r²SCAN predicts that iridium(III) selenide (R-3c) has a volume of 19 Å^3/atom.
r2SCAN+rVV10 gives Na2LiNdBi2 (P3m1) a crystal density of 6.34 g/cc.
r2SCAN+rVV10 predicts that Y3CuO6 (C2/m) has a calculated minimum direct band gap of 1.22 eV.
r2SCAN+rVV10 predicts that tetragonal sodium thiophosphate has a volume of 21 Å^3/atom. Experimentally, Na3PS4 (P-421c) has a volume of 21.44 Å³/atom (300 K, diffraction).
LAK gives LiZn4P3 (R3m) a crystal density of 4.16 g/cc.
r2SCAN+U gives LaCo3O6 (C2/m) a magnetic moment of 0.0 μB/atom.
r2SCAN+rVV10 gives KBa2NH2 (R-3m) a crystal density of 4.09 g/cc, a formation energy with respect to competing phases of 18 meV/atom and a cohesive energy of 3.06 eV per atom.
GGA-PBEsol gives Hf2SnN MAX phase a line resistivity at 8 nm linewidth and 300 K (square cross-section) of 19.8 μΩ-cm.
r2SCAN+rVV10, for the best-conducting or the mean polarisation gives RbCdIn7 (P4/mmm) a ħω_p of the lowest plasmon (most conductive polarisation or polarisation average) of 10.38 eV.
r²SCAN gives LiGaAl2 (P4/mmm) a volume of 16 Å^3/atom.
r²SCAN predicts that YMn2H6 (F-43m) has a volume of 8 Å^3/atom.
r²SCAN gives KPt3(CN)7 (C2) a magnetic moment of 0.0 μB/atom.
HSE predicts that Rb2Ni3Se4 (Fmmm) has a calculated minimum direct band gap of 2.07 eV.
r²SCAN predicts that GdY(PO4)2 (I-4m2) (remark: the magnetic order is undecided) has a magnetic moment of 0.6 μB/atom.
DD-RSH-CAM with spin-orbit coupling predicts that gallium selenide (P-3m1) has a calculated bandgap of 2.1 eV. Experimentally, GaSe (phase not stated) has a band gap of 2.02 eV.
r2SCAN+rVV10 gives tungsten difluoride dioxide (Cmcm) a highest Γ-point phonon frequency without LO–TO splitting of 834 cm⁻¹, a frequency of the most intense Raman mode in the 120–400 cm⁻¹ range of 327 cm⁻¹, a dS/dΩ of the strongest Raman line within 120–400 cm⁻¹ of 534.6 10⁻⁹ per cm and steradian, a combined scattering efficiency of all Raman peaks from 120 to 400 cm⁻¹ (longitudinal optical phonons omitted) of 1163.8 10⁻⁹ per cm and steradian and a fraction of the full spectrum's integrated Raman intensity due to the strongest line from 120 to 400 cm⁻¹ of 11 %.
r2SCAN+D4 gives NbCl4 (C2/m) a magnetic moment of 0.0 μB/atom.
HSE predicts that Sr4Cu3In2P5 (P-6m2) has a volume of 23 Å^3/atom.
r²SCAN predicts that Tl2In2Te3 (R-3m) has a calculated bandgap of 0.0 eV.
GGA-PBE predicts that NbCrP (Pnma) has a largest atom-resolved magnetic moment of 1.23 Bohr magnetons, a magnetization of 0.40 T, an abs(P(EF)) of 31 % and a lowest energy among non-FM spin configurations, referenced to FM of 9 meV per magnetic atom.
r2SCAN+rVV10 predicts that Li2Bi (Cmcm) has a crystal density of 5.79 g/cc, a formation energy with respect to competing phases of 38 meV/atom and a D(EF) of 0.22 per eV per atom.
r²SCAN predicts that Pd5HgIn4 (P4/mmm) has a formation enthalpy of -0.5 eV per atom.
PBEsol, from the optical spectrum gives ScTiN2 (I41/amd) (wavelength: 555, thickness: 200) a Drude plasma frequency of 5.63 eV.
r2SCAN+rVV10 predicts that Cs2Hg3Se4 (C222) has a formation enthalpy of -0.7 eV per atom.